{"compound": "trigonal Ge3S2Te4", "space_group": "P3m1", "system": "biaxially strained by +0.5% in the (0001) plane", "method": "HSE06", "density of states within about 0.2 eV of the Fermi level [states/eV per atom]": 0.475}
{"compound": "monoclinic PdCu3Au", "space_group": "Cm", "system": "at 8 GPa", "method": "r2SCAN", "volume [Å³/atom]": 13}
{"compound": "tetragonal ordered MgS0.5Te0.5", "space_group": "P-4m2", "method": "MS0", "volume [Å³/atom]": 28}
{"compound": "tetragonal FeCo2PdN", "space_group": "P4/mmm", "method": "MGGAC", "magnetic moment [μB/atom]": 1.4}
{"compound": "SiO2", "space_group": "P6322", "system": "-2% uniaxial strain along [1-100]", "method": "TM", "calculated smallest direct gap [eV]": 5.518, "measured": "unstrained SiO2 (P42/mnm): optical gap 8.75 eV (single crystal, 290 K, optical absorption threshold)"}
{"compound": "tetragonal Fe5Ge3", "space_group": "I4/mcm", "method": "SevenNet-l3i5 (machine-learned potential)", "volume [Å³/atom]": 13}
{"compound": "orthorhombic niobium carbide", "space_group": "Immm", "method": "r2SCAN", "volume [Å³/atom]": 11, "measured": "NbC (Fm-3m): volume 11.16 Å³/atom (diffraction)"}
{"compound": "orthorhombic TaSe5", "space_group": "Cmcm", "system": "biaxially strained by +0.5% in the (100) plane", "method": "HSE06+D3(BJ)", "calculated band gap [eV]": 0.0}
{"compound": "triclinic C40H42", "space_group": "P-1", "method": "r2SCAN+D3(BJ)", "electron effective mass [m_e]": 3.33}
{"compound": "orthorhombic C10H6As4O4", "space_group": "Fmmm", "system": "biaxially strained by +1.2% in the (001) plane", "method": "r2SCAN", "density of states within about 0.4 eV of the Fermi level [states/eV per atom]": 0.052}
{"compound": "tetragonal LaNb2Si2C", "space_group": "P4/mmm", "method": "PBEsol", "density of states within about 0.2 eV of the Fermi level [states/eV per atom]": 0.523}
{"compound": "hexagonal Fe2CoPd", "space_group": "P-6m2", "system": "same cell size and shape as Fe2CoNi", "method": "r2SCAN", "magnetic moment [μB/atom]": 1.8}
{"compound": "Ga2Al2NSb3", "space_group": "P3m1", "method": "r2SCAN+rVV10", "density of states within about 0.2 eV of the Fermi level [states/eV per atom]": 0.099}
{"compound": "ordered Hf0.75Ti0.25Se2", "system": "free-standing 2D crystal", "method": "r2SCAN", "ionization potential [eV]": 5.8}
{"compound": "trigonal Cd2ZnS2Te", "space_group": "P3m1", "system": "ε_[1-100] = +1.5%, uniaxial", "method": "r2SCAN", "volume [Å³/atom]": 27}
{"compound": "monoclinic KBe2F5", "space_group": "C2", "system": "+1% strain along [001], no Poisson relaxation", "method": "HSE06+BSE", "binding energy of the lowest direct exciton [eV]": 2.114, "energy of the lowest bright exciton [eV]": 7.342, "refractive index at 589 nm with excitons": 1.375}